- 6H-SiC (P63mc), started as P63mc (form 2): DFT (PBEsol) volume 10.5 Å³ per atom [experimental value: volume = 10.36 Å³/atom (6-layer polytype, diffraction)]
- As2Ga3P (Cm): GFN1-xTB (tight binding) volume 23.5 Å³ per atom
- CdMgO6Sn4 (P3m1): revPBE effective mass of electrons 0.54 m0
- Se (C2/m): PET-OMAD-S (machine-learned potential) (remark: doubtful: it includes the strain energy of another functional's geometry) structural energy difference relative to the P3121 form 90.63 meV atom⁻¹
- CCd2K4S2 (P4/mmm), P = 1.5 GPa: revPBE density of states within about 0.2 eV of the Fermi energy 0.506 states/eV per atom
- Ba2Fe2OS2F2 (I4/mmm): DFT (PBEsol) maximum local spin moment 3.294 Bohr magnetons
- rhombohedral BaTiO3 (R3m), -1.2% biaxial strain in the (0001) plane: DFT (PBE) effective mass of electrons 1.22 m0 [experimental value: unstrained BaTiO3 (P4mm): electron mass = 6.5 m_e]
- C3Ga2Zn2 (R3m): DFT (PBEsol) formation enthalpy 0.81 eV/atom
- C4Hf3Nb3 (P3m1): DFT (r2SCAN) density of states within about 0.2 eV of the Fermi energy 0.590 states/eV per atom
- FeGa3 (P4_2/mnm), using the OsGa3 cell parameters: DFT (PBEsol) effective mass of electrons 1.54 m0
- Ba3O9TaTi2 (P4/mmm), under uniaxial strain of -3% in the [100] direction: SevenNet-l3i5 (machine-learned potential) strain energy per atom 9.518 meV atom⁻¹, longitudinal stress in uniaxial tension (+) or compression (−) -7.717 GPa
- O5SbTa (P2/m): MACE-MPA-0 (machine-learned potential) (remark: without LO-TO splitting) highest optical phonon frequency at Γ 841 cm-1